Simulation summary

1. amorphous oxide with a metal composition of In:Ga:Zn = 1:1:2, 90 O atoms, defect-free, melt-quenched sample 3: r²SCAN (remark: such values missed their lab check; a learned potential made the glass) mean size of the quadrupole coupling C_Q of ¹⁷O (over all) 3.29 MHz, mean size of the quadrupole coupling C_Q of ¹⁷O (over the 35 bonded to 3 metals) 4.45 MHz, mean size of the quadrupole coupling C_Q of ¹⁷O (over the 55 bonded to 4 metals) 2.54 MHz
2. reaction Ir(MeCp)(chd)(g) + 9/2 CH3CH(CH3)OH(g) → Ir(s) + 9/2 CH3C(CH3)O(g) + 6 C2H4(g), chd: 1,3-cyclohexadiene: CCSD(T) with measured sublimation enthalpies reaction enthalpy at 298 K 3.88 eV
3. MoAl12 [Im-3], r2SCAN structure: r²SCAN+SOC + Boltzmann transport with a constant mean free path (remark: the same calculation in r2SCAN missed its lab check) ordinary weak-field Hall coefficient at 295 K (negative if electron-like) -5.66 ×10⁻¹⁰ m³/C
4. amorphous Si3N4 with 4.3 NH2 and 4.3 NH per nm², carrying the product of Ru(tmm)(CO)3 → Ru(tmm)(CO)2* + CO, reaction Ru(tmm)(CO)2* + H2 → Ru(tmm)(CO)2(H2) (which leaves the surface), supercell area of 1.16 nm²: ωB97M-V//r²SCAN+rVV10 (remark: not checked against measurements; its edge-sharing tetrahedra may be unusually reactive; one patch of a glass that a learned potential made; the slab has a lower form) reaction energy (from the separated reactants to the adsorbed products) 0.11 eV, reaction energy (from the separated reactants to the separated products) 0.84 eV, desorption energy of the gaseous product 0.74 eV
5. clean Pt(111), reaction Hf(MeCp)2Me2 → Hf(MeCp)Me2* + MeCp* (Hf(MeCp)2Me2 = dimethylbis(methylcyclopentadienyl)hafnium), supercell area of 1.07 nm²: optB88-vdW//r²SCAN+rVV10 (remark: r2SCAN+rVV10 missed its lab check on barriers; a higher saddle may lie on the way; crowded by its periodic images; its electronic state is in doubt; the saddle may be that of another motion) transition-state energy (relative to the separated reactants) -1.74 eV
6. cubic Laves phase Al2La [Fd-3m]: RPBE lattice constant a 8.2126 Å; vs expt.: a = 8.149 Å (powder XRD)
7. Ge(100)-(2×1):H with H–Ge–Ge–H dimers, surface Ge atom (bonded to 3 Ge, and to N of the adsorbate; level with the adsorbate-free surface's top heavy atom) beside the adsorbed product of the step Ge-H* + SiMe3(NMe2) → Ge-NMe2* + SiHMe3, adsorbed at a surface density of 0.78 × 10¹⁴ per cm²: r²SCAN ΔSCF on r²SCAN+rVV10 geometries (remark: a 3p hole stands in for the 3d one; the product may have lower forms) core-level Ge 3d5/2 binding energy (from the vacuum level of the adsorbate-free surface, calibrated to one measured line) 33.92 eV, core-level Ge 3d5/2 binding-energy shift (relative to the substrate's own line) 0.27 eV, initial-state part of the Ge 3d5/2 shift (relative to the substrate's own line) 0.05 eV, final-state (screening) part of the Ge 3d5/2 shift (relative to the substrate's own line) 0.22 eV
8. cubic Si [Fd-3m], La interstitial at the 30° Shockley partial dislocation, Burgers vector 1/6⟨112⟩, line along ⟨110⟩, glide plane (111), core structure: glide set, with its core atoms paired along the line, one defect per 15.4 Å of line: r²SCAN (remark: not checked against measurements) transition level above the bulk valence band (+2/+1, at the core) 0.19 eV, transition level above the bulk valence band (+1/0, in the bulk) 0.43 eV, transition level above the bulk valence band (0/-1, in the bulk) 0.70 eV
9. an adlayer of atomic Br on Si-terminated Mo3Si(110), 1.35 nm² cell: optB88-vdW//rev-vdW-DF2 (remark: not checked against measurements; the surface itself rearranges) mean formation energy per adsorbate (10.3 per nm², against Br2(g)) -1.24 eV
10. am-SiO2 with a surface OH concentration of 4.1 per nm², surface Si atom (bonded to 4 O, and to N of the adsorbate; 1.5 Å below the adsorbate-free surface's top heavy atom) beside intact adsorbed Al(NMe2)3, adsorbed at a surface density of 0.69 × 10¹⁴ per cm²: r²SCAN ΔSCF on r²SCAN+rVV10 geometries (remark: its lab check passed, but had no case like this; one small patch, and a learned potential made the glass; the surface is metastable, as it has a lower form; at best metastable, as a reacted form is lower) core-level Si 2p3/2 binding energy (from the vacuum level of the adsorbate-free surface, calibrated to one measured line) 108.66 eV, core-level Si 2p3/2 binding-energy shift (relative to the substrate's own line) -0.20 eV, initial-state part of the Si 2p3/2 shift (relative to the substrate's own line) 0.11 eV, final-state (screening) part of the Si 2p3/2 shift (relative to the substrate's own line) -0.31 eV
11. bare amorphous InGaZnO4, Zr atom (in C9H17N2Zr; bonded to 2 N and 5 C, and to O of the surface) of reacted ZrCp(NMe2)3 (split into C9H17N2Zr (on O and Zn) and C2H6N (on Ga)), coverage 0.86 per nm²: HSE06 ΔSCF on r²SCAN+rVV10 geometries (remark: its lab check passed, but had no case like this; one small patch, and a learned potential made the glass; its calibration, in a metal, may not carry over; other products may be lower; less sure, as electrons probably drifted into a level that the hole pulls down; less sure for a transition metal in a compound) core-level Zr 3d5/2 binding energy (from the vacuum level of the adsorbate-free surface, calibrated to one measured line) 187.58 eV
12. CH2NH2(ads) → CHNH2(ads) + H(ads) on Al-terminated γ-TiAl(110): r²SCAN+rVV10//rev-vdW-DF2 (remark: the same calculation in rev-vdW-DF2 missed its lab check; the slab's lower magnetic state isn't used) activation barrier from the adsorbed reactant 0.97 eV
13. the second transition state in the aqueous cleavage of the Si-N bond of Si(NH2)3-NHSi(OH)3 (a cluster model of silicon nitride) by HF2⁻, 3 further explicit waters, etchant at 1 mol/L, associative path; at this point: 2 H transfers: B3LYP-D4/C-PCM Si-N distance (bond to the leaving group) 1.803 Å, magnitude of the imaginary frequency 551 cm-1
14. gaseous CoOCl, name: chlorooxocobalt: ωB97M-V//ωB97X-D3(BJ) (remark: not checked against measurements) vertical electron affinity 2.91 eV, adiabatic electron affinity 2.94 eV, anion vertical detachment energy 3.03 eV
15. α-AlF3(01-12) at its fivefold site, reaction Al(SCH3)* + F* + CH3SH(g) → Al(SCH3)2* + HF(g) at a top Al atom (originally bonded to 5 F), 1.92 nm² cell: ωB97M-V//r²SCAN+rVV10 (remark: not checked against measurements; a state may be metastable) reaction energy of the ligand's uptake 1.11 eV
16. N diffusion into the Rh(100) surface, 1.7 N/nm², most stable surface site → most stable subsurface site within the top 2.15 Å: r²SCAN+rVV10 on rescaled rev-vdW-DF2 geometries overall barrier (without zero-point energy) 1.70 eV